Simulation summary

wolframite-type nickel tungstate (spins ferromagnetic) was studied in DFT-PBEsol, where its lattice constant a equals 4.532 Å, its lattice constant b equals 5.625 Å, its lattice constant c equals 4.907 Å, its density equals 8.137 g/cm³, its mean distance to the nearest neighbour equals 1.885 Å and its β of the conventional cell equals 90.05 °. Measurements on NiWO4 (P2/c) find a = 4.599, b = 5.664, c = 4.91 Å (powder X-ray diffraction, on the paper's own axes).
Within DFT-r2SCAN, O3-potassium chromium disulfide (spins alternating (10-10) planes) is found to have a calculated band gap of 1.75 eV.